Simulation summary

NbPt3S6Se2 (space group P3m1, no. 156) / r2SCAN+D3(BJ) / cell volume per atom: 19.8 A^3/atom
CsKGaCl5 (space group Imm2, no. 44) / r2SCAN+D3(BJ)-ATM / frequency of the highest optical mode at Γ in the computed cell: 356.0 cm^-1
CdAu2Al (space group P4/mmm, no. 123) / SCAN+rVV10 / DOS near E_F (about ±0.2 eV): 0.239 states/eV per atom / mean magnitude of the group velocity on the Fermi surface: 12.10 10⁵ m/s
barium peroxide (space group Cmcm, no. 63), -3.6% uniaxial strain along [010], other dimensions held / SevenNet-l3i5 (machine-learned potential) / strain energy: 2.614 meV atom⁻¹ / σ_uniaxial (tensile > 0): -1.066 GPa
InGa2P3 (space group I-4m2), +3% biaxial strain in the (001) plane, other dimensions held / HSE06 / calculated lowest direct bandgap: 1.643 eV
vanadium pentafluoride (space group Cc, no. 9), at 1 GPa / r2SCAN+D3(BJ) (remark: doubtful: two programs disagree under rVV10) / cell parameter a: 7.284 Å / b-axis lattice constant: 5.907 Å / c: 7.570 Å / minimum first-shell coordination distance d_min of F: 1.697 Å / (V − V_0)/V_0: -6.283 %
CdAl4As4S (space group R3m) / PBEsol / cell parameter a: 4.024 Å / c: 49.47 Å / D_calc: 3.965 g/cm³ / average nearest-neighbor distance ⟨d_NN⟩: 2.429 Å / minimum first-shell coordination distance d_min of Cd: 2.551 Å / largest Cd–ligand distance in the first coordination shell: 2.568 Å
Zn2GaNO2 (space group Cmc2_1, no. 36) / HSE06 / calculated lowest direct bandgap: 2.607 eV
Sc2Se2Te (space group Immm) / rSCAN / calculated band gap: 0.99 eV
WO3 (space group P4/nmm) / HSE06 / calculated lowest direct bandgap: 1.770 eV [measured: WO3 (P21/c): smallest direct gap = 3.5 eV (direct optical gap, photoelectrochemical)]
NbVMo2 (space group P4/mmm, no. 123) / r2SCAN / compression modulus: 229 GPa
carbon (space group Fd-3m, no. 227) / r2SCAN / modulus of rigidity (Hill average): 547.5 GPa / Young's modulus (Voigt–Reuss–Hill average): 1169 GPa / second-order elastic constant C11: 1109 GPa / second-order elastic constant C12: 121.8 GPa / second-order elastic constant C44: 586.8 GPa / Poisson's ratio (Hill): 0.068 [measured: shear modulus = 532.6 GPa (diamond, single crystal, GHz-ultrasonic interferometry), Young's modulus = 1180 GPa (diamond, polycrystal, CVD diamond), C11 = 1076 GPa (diamond, 300 K), C12 = 125 GPa (diamond, 300 K), C44 = 576 GPa (cubic, single crystal), Poisson's ratio = 0.07 (diamond, CVD)]
InGa6P5As2 (space group R3m) / PET-OMat-S (machine-learned potential) / modulus of rigidity (Hill average): 40.41 GPa / Young's modulus (Voigt–Reuss–Hill average): 100.8 GPa / second-order elastic constant C11: 124.6 GPa / second-order elastic constant C12: 37.97 GPa / second-order elastic constant C13: 32.61 GPa / second-order elastic constant C33: 142.4 GPa
Pd3Al (space group I4/mcm, no. 140) / PBEsol / calculated band gap: 0.00 eV
BaMgAg (space group I4/mmm, no. 139) / PBEsol+SOC / DOS near E_F (about ±0.2 eV): 0.771 states/eV per atom
YSc2In3Se6 (space group C2/m) / r2SCAN+rVV10 / enthalpy of formation: -1.41 eV/atom
CaAl3Au4 (space group P4/mmm, no. 123) / PBEsol / DOS near E_F (about ±0.2 eV): 0.332 states/eV per atom
antiperovskite La3AlC / mBEEF / cell volume per atom: 28.0 A^3/atom
Ag2TiCrS4 (space group P2/m, no. 10) / PBEsol / longitudinal acoustic velocity (polycrystalline average): 4.609 km/s / aggregate shear-wave velocity V_S: 2.250 km/s / Θ_D (elastic): 287.8 K
BiInSe3 (space group R3m, no. 160), at 3 GPa / LDA / cell volume per atom: 24.2 A^3/atom
MgAlPSe (space group R3m, no. 160) / TPSS (remark: doubtful: it includes the strain energy of another functional's geometry) / enthalpy of formation: -0.91 eV/atom
Nb3W5 (space group I-4m2, no. 119) / r2SCAN / cell volume per atom: 16.5 A^3/atom
YNi2Ge2 (space group I4/mmm, no. 139) / AM05 / cell volume per atom: 15.7 A^3/atom
Ta3N5 (space group Cmcm) / PBE0+SOC / calculated band gap: 2.98 eV